Calculations on tetragonal IrLaSi₃ [I4mm, #107] with PBEsol yield a mean atomic volume of 18.0 Å3/atom. Experiment gives IrLaSi3 (I4mm) a volume of 17.99 Å³/atom (diffraction).
With PET-MAD-S 1.6 (machine-learned potential), we obtain for tetragonal Cl₄Hf₂SSe [P4/mmm, #123] a mean atomic volume of 31.3 Å3/atom.